Computed values

We ran DFT-HSE06 on V2RhPt in P4/mmm and found that its lowest optical phonon at the zone centre (negative if imaginary) is 91.87 cm⁻¹.

We ran DFT-r2SCAN on Zn6La2Ca in P6/mmm, hexagonal (-0.75% uniaxial strain along [0001]) and found that its lattice constant a is 7.853 Å, its lattice constant c is 3.770 Å, its density is 5.857 g/cm³, its mean distance to the nearest neighbour is 2.793 Å, its shortest distance from Ca to its first shell of neighbours is 3.193 Å and its longest distance from Ca to its first shell of neighbours is 3.193 Å.

When epsilon-NbN (at 1.5 GPa) is calculated with DFT-r2SCAN, the lattice constant a is 2.976 Å, the lattice constant c is 11.23 Å, the density is 8.244 g/cm³, the mean distance to the nearest neighbour is 2.210 Å, the shortest distance from N to its first shell of neighbours is 2.201 Å and the longest distance from N to its first shell of neighbours is 2.237 Å. When NbN (hexagonal epsilon, P63/mmc) at ambient pressure is measured, a = 2.96, c = 11.27 Å. When NbN (hexagonal) at ambient pressure is measured, the density is 8.4 g/cm³.

When Pb2Rb2KCl8 in P-1, triclinic is calculated with PET-MAD-S 1.6 (machine-learned potential), the energy of formation is -1.66 eV/atom.

We ran mBEEF on BiSbS3 in C2/m, monoclinic and found that its calculated smallest direct gap is 1.345 eV.

We ran DFT-PBEsol on Fe3CoTa4 in I4/mmm, tetragonal and found that its net moment is 0.53 μB/atom.

When GeSi5 in P2/c, monoclinic (+2% biaxial strain in the (001) plane) is calculated with Tersoff (force field), the volume is 20.8 Å³/atom.

We ran SCAN+rVV10 on GaInNi6N in P4/nmm, tetragonal (remark: doubtful: it includes the strain energy of another functional's geometry) and found that its energy of formation is -0.18 eV/atom.

We ran PBEsol+SOC on Ni4Co3 in C2/m, monoclinic and found that its density of states within about 0.2 eV of the Fermi level is 1.140 states/eV per atom, its largest spin moment on one atom is 1.693 μB and its largest orbital moment on one atom, in size is 0.075 μB.

We ran evGW@r2SCAN on SnLi8GeO8 in Amm2, orthorhombic (+4.5% shear strain between [010] and [001]) and found that its onset of strong absorption (10 per μm) is 7.116 eV, its reflectance at 589 nm is 5.468 %, its refractive index at 589 nm is 1.610, its extinction coefficient at 589 nm is 0.000, its refractive index at 193 nm is 1.830 and its extinction coefficient at 193 nm is 0.000.

We ran DFT-PBEsol on Hg3Pb2SeTe4 in Immm, orthorhombic and found that its volume is 28.7 Å³/atom.

We ran HISS on Sc2CoAl in P4/mmm (on the lattice of Sc2CoIn) and found that its net moment is 0.27 μB/atom.

When RhCr5 in P4/mmm, tetragonal is calculated with DFT-PBEsol (remark: doubtful), the volume is 11.7 Å³/atom.

When PbHg4SSe4 in R3m is calculated with MACE-MPA-0 (machine-learned potential), the lowest optical phonon at the zone centre (negative if imaginary) is -106.0 cm⁻¹.

When CrZr6Sb2 in P-62m, hexagonal (-1.5% uniaxial strain along [1-100]) is calculated with MVS, the density of states within about 0.2 eV of the Fermi level is 0.835 states/eV per atom.

When CoCu5Ni2 in I4/mmm is calculated with DFT-r2SCAN, the density is 9.149 g/cm³, the mean distance to the nearest neighbour is 2.491 Å, the lattice constant a is 3.568 Å, the lattice constant c is 14.08 Å and the mean distance from the Co site to its 12 nearest neighbours is 2.529 Å.